Simulation summary

orthorhombic CuKS₄Y₂ (131) (Cmcm)
functional: r2SCAN+rVV10
surface energy σ: 0.76 J/m²

monoclinic Ge₆HNi₆ (Cm), no spin
functional: DFT (r2SCAN)
ΔHf: -0.15 eV/atom

pre-perovskite PbTiO3 (I4/m), Tl on Pb's site
functional: DFT (r2SCAN)
full width at half maximum of the defect emission at 300 K: 0.68 eV
defect Huang-Rhys factor S: 23.2

Rh2(bicyclopentanedicarboxylate)(difluoroterephthalate)(tetrazine)
functional: r2SCAN-D4
CF₄ binding strength: 22.8 kJ/mol
NF₃ binding strength: 22.7 kJ/mol
ρ: 1.02 g/cm^3
pore limiting diameter: 4.7 angstrom

HF/TFA (290 °C, 10000 Pa)
functional: B3LYP-D3(BJ)
remark: the pressure is the additive's, beside 1,000 Pa of HF
additive-assisted transition-state energy on oxide: 0.26 eV

trigonal Ge₄MgO₁₈TeZn₆ (P3)
functional: DFT-PBEsol
net magnetization: 0.00 Bohr magnetons per atom

triclinic AlH₄ISr (P1̄)
functional: r2SCAN+rVV10
ρ: 2.98 g/cm^3
energy of cohesion: 2.96 eV/atom

tetragonal CoCuGe (P4/nmm)
functional: DFT (r2SCAN)
cell volume per atom: 12.8 Å3/atom

Cs2Pa6As9 (P-31m)
functional: DFT-PBE
ΔHf: -0.83 eV/atom

{Ca7Sr3Lu2}[Sc6Mg2](Si12)O48:Ce
functional: VASP (LDA)
unit-cell parameter of the host: 12.117 angstrom
optical emission energy: 2.412 eV
vibrational width (T = 300 K): 227 meV

Si: the Si(001) surface with 1 B and 3 Ge added, and 1 Si removed, structure 76ca84
functional: DFT (r2SCAN)
energy referenced to the starting point: -0.52 eV

NiGa (P6/mmm)
functional: DFT (r2SCAN)
ρ: 7.69 g/cm^3
decomposition energy (negative if stable): -2 meV per atom
energy of cohesion: 4.15 eV/atom
DOS at the Fermi level: 0.36 per eV per atom

tetragonal Ga₅Pd (I4/mcm)
functional: DFT (r2SCAN)
cell volume per atom: 17.1 Å3/atom
measured: volume 17.33 Å³/atom (diffraction)

Al-doped Si (1×10¹⁵ cm⁻³) at +0.38% strain
functional: VASP (r2SCAN)
EB: 40.3 meV
r_rms: 2.66 nm
temperature at which carriers freeze out: 76.4 K

neutral OV center in 3C-SiC with a back C atom under (−1, −1, −1)% strain
functional: ΔSCF r2SCAN with transition dipole from the orbitals
radiative recombination lifetime: 25.0 ns

L12 GeNi₃ (111), no spin
functional: DFT-PBE
surface energy σ: 1.63 J/m²

solid solution of 35 mol% AlAs in GaAs, Zn-doped at a level of 10^18.4 cm⁻³, grown under hydrogen (10^−1 bar, 800 °C, anion share 0.6) and thermally annealed at 400 °C
functional: our DFT code (r2SCAN)
remark: in holes, at the solubility limit
log₁₀ of the upper limit on doping in cm⁻³: 20.41

In2O3 (P-3m1)
functional: r2SCAN+rVV10
net magnetization: 0.00 Bohr magnetons per atom

cubic BN, doped with 10^18.8 cm⁻³ Be, grown at 900 °C with anion share 0
functional: VASP (PBEsol with hybrid band edges)
remark: an upper limit
log10 of the hole concentration in cm⁻³: 0.0000

tetragonal O₂Ti (210) (P4/nmm)
functional: r2SCAN+rVV10
ionisation energy I at the semilocal level: 8.42 eV
semilocal EA: 6.72 eV
measured: O2Ti (phase not stated): ionisation energy 7.3 eV, electron affinity 3.9 eV

CsLaSe2 (R-3m)
functional: r2SCAN+rVV10
ρ: 4.99 g/cm^3
decomposition energy (negative if stable): -126 meV per atom
energy of cohesion: 4.70 eV/atom

rhombohedral AgKLa₂S₄ (R3m)
functional: DFT (r2SCAN)
ΔHf: -1.89 eV/atom

monoclinic F₁₆Li₄O₇Re₄S (Pm)
functional: r2SCAN+rVV10
ρ: 5.07 g/cm^3
decomposition energy (negative if stable): 19 meV per atom
energy of cohesion: 4.70 eV/atom

gamma-Ca₃O₈P₂
functional: DFT (r2SCAN)
calculated Eg^dir: 6.30 eV

HfO2: monoclinic HfO2 with 1 Ag, 1 F and 1 H added, in charge state +2, structure a82b56
functional: DFT (r2SCAN)
energy referenced to the starting point: -1.61 eV

GaAs doped to 10^19 cm⁻³ with beryllium and grown at 600 °C with the anion chemical potential a fraction 0.5 of the way from the anion-poor to the anion-rich limit
functional: VASP (PBEsol with hybrid band edges)
log10 of the hole concentration in cm⁻³: 19.00
acceptor ionization energy: 0.0202 eV
compensating charge density (log10 of the value in cm⁻³): 14.89
thermodynamic supersaturation: -0.196 eV

Cu₂O doped to 10^15.2 cm⁻³ with lithium and grown at 650 °C with the anion chemical potential a fraction 1 of the way from the anion-poor to the anion-rich limit
functional: HSE06 defect energies in mass-action equilibrium
remark: an upper limit
compensating charge density (log10 of the value in cm⁻³): 12

tetragonal LaPbSbTh (P4/mmm)
functional: DFT (r2SCAN)
cell volume per atom: 34.2 Å3/atom

rhombohedral Ba₂IP (R3̄m)
functional: hybrid DFT (HSE06)
calculated Eg^dir: 1.91 eV

RbAc2Ag5Sn (P-6m2), (0001) surface, another cut
functional: DFT (r2SCAN)
surface energy σ: 0.37 J/m²

half-Heusler MgCuSb (F-43m)
functional: DFT (r2SCAN)
net magnetization: 0.00 Bohr magnetons per atom

LaOI (P4/nmm)
functional: hybrid DFT (HSE06)
calculated Eg^dir: 4.59 eV
measured: optical gap 4.82 eV (powder, diffuse reflectance edge)